Simulation summary

Formula, Space group, Case, lab value, Method, Result
WNb3Si3Ge, Pm, -, -, BEEF-vdW, density of states within about 0.2 eV of the Fermi level 0.486 states/eV per atom
SrMgLa2, Pmm2, lattice fixed to that of CaMgLa2, -, DFT-PBEsol, "density of states within about 0.2 eV of the Fermi level 1.139 states/eV per atom; mean Fermi velocity 2.769 10⁵ m/s; Drude plasma energy (mean over directions) 3.241 eV; resistivity times mean free path, ρλ (mean over directions) 17.52 10⁻¹⁶ Ω m²"
Ag3Sn4, R-3m, -, -, DFT-HSE06, density of states within about 0.2 eV of the Fermi level 0.415 states/eV per atom
PtNi, R-3m, -, "Ni0.5Pt0.5 (alloy, Fm-3m): ordered moment = 0.28 μB (for Ni, magnetic diffuse neutron scattering)", LDA+SOC, "density of states within about 0.2 eV of the Fermi level 1.645 states/eV per atom; largest spin moment on one atom 0.686 μB; largest orbital moment on one atom, in size 0.065 μB"
mercury monoxide, P63mc, lattice fixed to that of CdO, -, TASK, density of states within about 0.2 eV of the Fermi level 0.055 states/eV per atom
Zr2Ta2CN, P2/m, -, -, HSEsol, density of states within about 0.2 eV of the Fermi level 0.351 states/eV per atom
W3TiCN3, P4mm, -, -, DFT-r2SCAN, density of states within about 0.2 eV of the Fermi level 0.434 states/eV per atom
HfTi3Ga2N2, P3m1, lattice fixed to that of HfV3Ga2N2, -, DFT-HSE06, density of states within about 0.2 eV of the Fermi level 0.276 states/eV per atom